First-principles data

Calculations on a 2D sheet of WS2 (under an in-plane biaxial strain of -1.5%) with GFN1-xTB (tight binding) yield an energy relative to the unstrained cell of 6.003 meV/atom and a mean in-plane stress, positive in tension of -2.225 N/m.
With PBE+U, we obtain for NaFe5Ta4O18 in Cm, #8 a largest spin moment on one atom of 4.260 μB.
With PBEsol, we obtain for ZrWO5 in Pm, #6 (biaxial ε∥ = +2%, (001) plane) a computed smallest direct gap of 0.929 eV.
Measurements on GaInP2 (alloy, F-43m) at ambient pressure find a band gap of 1.9 eV (295 K). Calculations on CuAu-ordered GaInP2 in P-4m2 (at 1.5 GPa) with GW (G0W0 from PBE) yield a computed band gap of 1.69 eV.
With PBEsol, we obtain for TaNbSb2O10 in Pm (-1.5% biaxial strain in the (100) plane) a longest distance from O to its first shell of neighbours of 2.183 Å and a strain normal to the (100) plane of 0.866 %.
With PBEsol, we obtain for Sr2HfPbO6 in P4/mmm, #123 (remark: doubtful) a hole mass (harmonic mean over directions) of 0.632 m_e.
Calculations on La3Ni13C2 in P6/mmm, #191 with PBE yield a net moment of 0.00 μB per atom.
With PET-MAD-S 1.6 (machine-learned potential), we obtain for C15 MgZn2 in Fd-3m, #227 (remark: without LO-TO splitting) a top optical phonon of 278 cm⁻¹.
With PBEsol, we obtain for BiAs in R3m, #160 (lattice fixed to that of BiSb) a lowest optical phonon at the zone centre (negative if imaginary) of 91.58 cm⁻¹.
Calculations on a 2D sheet of WMoS4 (in-plane uniaxial ε = -1%, ⊥ shortest lattice translation) with PBEsol (remark: doubtful) yield a mean electron mass of 0.46 electron masses.
Calculations on Al3As2Sb in P3m1, #156 (shear strain of +1.5% between the [11-20] and [1-100] directions) with PBE yield a hole mass (harmonic mean over directions) of 0.226 m_e, an energy relative to the unstrained cell of 0.705 meV/atom and a shear stress of 0.584 GPa.
With WC, we obtain for CoAg in R-3m, #166 (spins antiparallel between neighbouring (11-20) planes) a net moment of 0.00 μB per atom.
With CHGNet 0.3.0 (machine-learned potential), we obtain for 2H-SiC in P63mc (-0.75% biaxial strain in the (10-10) plane) an energy relative to the unstrained cell of 0.924 meV/atom and a mean in-plane stress, positive in tension of -1.793 GPa.
Calculations on K5CuSb2 in R-3m, #166 (biaxial ε∥ = +2.4%, (0001) plane) with LDA yield a mean electron mass of 0.18 electron masses.
Calculations on Ba2TiTaO6 in P4/mmm (+1.6% uniaxial strain along [001]) with PBE yield a computed band gap of 0.00 eV.
With PBEsol, we obtain for WVGe2Si2 in P4mm, #99 a volume of 13.8 Å³ per atom.